Task: estimate the DFT (PBE) result for gamma-FeTiH2 (Cmmm, #65) (-2.4% biaxial strain in the (001) plane, other dimensions held).
Answer: electronic DOS in a window of about ±0.2 eV centered on the Fermi energy 0.665 states/eV per atom, maximum spin magnetic moment on a single atom 0.000 Bohr magnetons, ΔE vs. the undeformed cell 11.69 meV atom⁻¹ and average in-plane stress (tensile positive) -11.64 GPa

Q: What does DFT (PBEsol) give for Sn2Pd3Ag3 (Pm, #6)?
A: The electronic DOS in a window of about ±0.2 eV centered on the Fermi energy is 0.357 states/eV per atom.

Q: What does PW91 give for YScO3 (P3m1, #156)?
A: The V/N is 12 Å^3/atom.

Q: What does r2SCAN meta-GGA give for Ir5Ru3 (Amm2, #38) (+2.4% biaxial strain in the (001) plane, other dimensions held) (remark: doubtful: the k-mesh, or the interpolation on it, may be too coarse)?
A: The electronic DOS in a window of about ±0.2 eV centered on the Fermi energy is 1.036 states/eV per atom.

Q: What does rev-vdW-DF2 give for Sb4NCl (P3m1, #156)?
A: The electronic DOS in a window of about ±0.4 eV centered on the Fermi energy is 0.355 states/eV per atom.

As measured, TaP (NbAs type, I41md) has a density of 10.9 g/cm³.
Q: What does DFT (PBE) give for TaP (P-62m, #189)?
A: The calculated density is 9.747 g/cm^3, the nearest-neighbor distance averaged over all atoms is 2.439 Å, the a is 6.215 Å, the c-axis length is 3.238 Å and the ⟨d⟩ from the P site to its 5 NNs is 2.494 Å.

Q: What does vdW-DF-cx give for In2O2Te (I4/mmm, #139)?
A: The electronic DOS in a window of about ±0.2 eV centered on the Fermi energy is 0.210 states/eV per atom.

Task: estimate the DFT (PBE) result for cubic SnMg2 (at 2 GPa).
Answer: electronic DOS in a window of about ±0.2 eV centered on the Fermi energy 0.070 states/eV per atom

Q: What does LAK give for Bi2LiKO6 (R3, #146) (remark: doubtful: it includes the strain energy of another functional's geometry)?
A: The enthalpy of formation is -1.3 eV/atom.

Q: What does r²SCAN+SOC give for HgMgNa2 (P6_3/mmc, #194)?
A: The enthalpy of formation is -0.2 eV/atom.

In experiments on SiO2 (P3121), the volume is 12.58 Å³/atom (diffraction).
Q: What does rigid-ion Morse (force field) give for SiO2 (Pna21) (remark: doubtful)?
A: The V/N is 15 Å^3/atom.

Task: estimate the DFT (PBEsol) result for In3GaN4 (P3m1, #156) (+3.6% shear strain between [11-20] and [0001]).
Answer: nearest-neighbor distance averaged over all atoms 2.070 Å, min. N–1NN distance 1.928 Å and maximum distance from N to its first-shell neighbors 2.178 Å